{"compound": "CsK2P", "space_group": "Fm-3m", "method": "AM05", "ΔEf [eV/atom]": -0.27}
{"compound": "BeZrSi", "space_group": "P63/mmc", "method": "DFT (LDA)", "ΔEf [eV/atom]": -0.81}
{"compound": "CsCl-type RuAl", "method": "DFT-PBEsol", "ΔEf [eV/atom]": -0.63, "experiment": "formation enthalpy = -124 kJ/mol (give or take 0.017, by direct synthesis calorimetry)"}
{"compound": "Al3P2Sb", "space_group": "P3m1", "method": "PET-OMAD-S (machine-learned potential)", "ΔEf [eV/atom]": -0.36}
{"compound": "otavite (CdCO3)", "method": "DFT-PBEsol", "ΔEf [eV/atom]": -1.42, "experiment": "formation enthalpy = -750.6 kJ/mol (otavite, 298 K)"}
{"compound": "KTlO2", "space_group": "R-3m", "method": "DFT-r2SCAN", "remark": "doubtful: it includes the strain energy of another functional's geometry", "ΔEf [eV/atom]": -1.20}
{"compound": "AlPO4", "space_group": "I-4", "method": "DFT-PBEsol", "ΔEf [eV/atom]": -2.62, "experiment": "AlPO4 (phase not stated): formation enthalpy = -1733.8 kJ/mol (single crystal, 298 K)"}
{"compound": "KYS2", "space_group": "R-3m", "method": "r2SCAN+rVV10", "remark": "doubtful: it includes the strain energy of another functional's geometry", "ΔEf [eV/atom]": -2.26}
{"compound": "L21 ScAu2In", "method": "DFT-PBEsol", "ΔEf [eV/atom]": -0.66}
{"compound": "BeZnS2", "space_group": "P-4m2", "method": "DFT-PBE", "ΔEf [eV/atom]": -0.91}
{"compound": "RhPtAgAl3", "space_group": "P4mm", "method": "DFT-PBE", "ΔEf [eV/atom]": -0.68}
{"compound": "TiTaAl2", "space_group": "P4/mmm", "method": "PET-MAD-S 1.6 (machine-learned potential)", "ΔEf [eV/atom]": -0.37}